Computed values

According to r²SCAN+U, barium iron tantalate (Fm-3m) has a magnetization M of 0.0 Bohr magnetons per atom.
According to r²SCAN+U fit to orders, KCoCrF6 (F-43m) (transition: Curie) has a paramagnetic Curie temperature θp by total-energy mapping of magnetic orders of 107 K, a spin-wave bandwidth (total-energy mapping method) of 38 meV and a spin-wave stiffness constant from a fit to the energies of magnetic configurations of 44 meV Å².
According to r²SCAN+rVV10, NiTcO3 (R3c) has a maximum on-site magnetic moment of 1.56 μB, a saturation magnetisation μ_0M_s of 0.00 T and a min(E_non-FM) − EFM of -138 meV per magnetic atom.
According to r²SCAN+rVV10, Cu2HfTe3 (C2/m) has an enthalpy of formation of -0.5 eV/atom.
According to PBEsol+U+V, CoS2O7 (C2) has a fraction of d character at the top of the valence band in PBEsol+U+V of 2 %, a mean linear-response U of 8.62 eV and an average metal–ligand intersite Hubbard V from linear response of 1.32 eV.
Experiment gives CsLiSO4 (Pnma) a volume of 16.25 Å³/atom (diffraction). At the DFT-r2SCAN level, CsLiSO4 (P31c) shows a volume per atom of 16 Å^3/atom.
At the DFT-PBE level, KRhO2 (R-3m) shows a magnetization M of 0.0 Bohr magnetons per atom.
At the r²SCANh level, RuPb2H6 (Fm-3m) shows a magnetization M of 0.0 Bohr magnetons per atom.
According to DD-r²SCANH with spin-orbit coupling, YbBr2 (Pnma) has a calculated energy gap of 3.3 eV.
According to r²SCANh, BaHo2PdO5 (P4/mbm) (remark: 4f levels left out) has a calculated Eg^dir of 3.62 eV.
At the r²SCAN+rVV10 level, CsMgAs (P63/mmc) shows a ρ of 3.76 g/cm³ and a cohesive energy of 2.58 eV/atom.
According to r²SCAN+rVV10, CsSbTe2 (R-3m) has a bulk modulus B of 29 GPa.